DFT results

In experiments on TlCl (Pm-3m), the volume is 29.68 Å³/atom (diffraction). rock-salt thallium monochloride (Fm$\bar{3}$m, #225) was studied in DFT-PBEsol, where its cell volume per atom equals 31.7 Å3/atom.
VMoNbS$_{6}$ (Cm, #8) (under biaxial strain of -2% in the (001) plane) was studied in HSE06+D3(BJ), where its cell volume per atom equals 16.1 Å3/atom.
Within HISS, BaSr3O4 (Pm-3m) (+1% biaxial strain in the (001) plane) is found to have a cell volume per atom of 18.3 Å3/atom.
Within DFT-PBEsol, YSc2InN4 (Cmmm) (+0.5% biaxial strain in the (001) plane) is found to have a cell volume per atom of 12.4 Å3/atom.
Nb$_{5}$Ta (C2/m, #12) was studied in SOGGA, where its cell volume per atom equals 17.4 Å3/atom.
When BaZrO3 (Pm-3m) is measured, the volume is 14.73 Å³/atom (diffraction). BaZrO$_{3}$ (barium zirconium oxide) (Cmmm, #65) was studied in DFT-r2SCAN, where its cell volume per atom equals 15.3 Å3/atom.
PtNi$_{2}$Si$_{4}$ (R$\bar{3}$m, #166) (6 GPa) was studied in HSEsol, where its cell volume per atom equals 12.8 Å3/atom.
Zr$_{3}$Rh$_{6}$Fe$_{2}$Co (C2/m, #12) was studied in BEEF-vdW (remark: not the ground state; doubtful), where its cell volume per atom equals 15.4 Å3/atom.